| crystal | symmetry | experiment | method | bulk modulus [GPa] |
|---|---|---|---|---|
| Pt3Co2Fe2 | I4mm | - | PET-OMat-S (machine-learned potential) | 192 |
| ordered Si0.5Ge0.5 | Pm | - | GFN1-xTB (tight binding) | 77 |
| L12 Ir3Ta | - | - | DFT (r2SCAN) | 352 |
| RuHfSr2O6 | P4/mmm | - | SevenNet-0 (machine-learned potential) | 155 |
| ordered Zn2Ge0.5Si0.5O4 | I-4 | - | DFT-PBEsol | 130 |
| columbite-type stannic oxide | - | bulk modulus 208 GPa (powder, X-ray diffraction in a diamond anvil cell) | rigid-ion Morse (force field) | 208 |
| PbSn2Si | R3m | - | PET-OMAD-S (machine-learned potential) | 42 |
| ordered Hg0.5Zn0.5S | P63mc | - | Stillinger-Weber (force field) | 87 |